Task: estimate the optB88-vdW result for Cu3Ti2 (I4/mmm, #139) (-0.5% (001) biaxial strain).
Answer: density of states within about 0.2 eV of the Fermi level 0.852 states/eV per atom, spin polarisation near the Fermi level -8.12 % and largest spin moment on one atom 0.305 μB

Q: What does HISS give for FeMn2Ni8Pt (Cm, #8) (+0.8% (100) biaxial strain)?
A: The density of states within about 0.4 eV of the Fermi level is 0.196 states/eV per atom, the spin polarisation near the Fermi level is -2.65 % and the largest spin moment on one atom is 4.047 μB.

Task: estimate the HSE06 hybrid DFT result for BiFeO6Tl2 (P1, #1) (parallel (FM) spin order).
Answer: calculated band gap 1.48 eV

Task: estimate the DFT (PBEsol) result for CuRhSnTi (F-43m, #216) (remark: without LO-TO splitting).
Answer: highest zone-center phonon frequency 208 cm-1

Q: What does optB88-vdW give for CoIr2NiSi2 (P3m1, #156)?
A: The density of states within about 0.4 eV of the Fermi level is 0.562 states/eV per atom.

Task: estimate the HSE03 result for Al3Mg2Rh (R-3m, #166) (P = 5 GPa).
Answer: volume 15.9 Å³/atom

Task: estimate the DFT (PBEsol) result for BaLa2O4 (Cmcm, #63) ([100] axis strained by +1.5%, remaining dimensions unchanged).
Answer: mean electron effective mass 0.78 m_e

Q: What does RPA@r²SCAN give for Al2BaO6Zr (R-3, #148)?
A: The formation energy is -3.34 eV/atom.

Q: What does r2SCAN meta-GGA give for AsIn3P2 (Immm, #71)?
A: The formation energy is -0.11 eV/atom.

Task: estimate the DFT (PBEsol) result for NiAs-type MgTe (-1% [11-20] uniaxial strain).
Answer: volume 25.7 Å³/atom
As measured, unstrained MgTe (P63mc) has a volume of 32.42 Å³/atom (diffraction).

Q: What does r2SCAN meta-GGA give for Ba3Ga2O6 (I4/mmm) (at 10 GPa)?
A: The hole mass (harmonic mean over directions) is 1.180 m_e.

Task: estimate the PET-OMAD-S (machine-learned potential) result for Ca2Pd3AgGa4 (P-4m2).
Answer: formation energy -0.63 eV/atom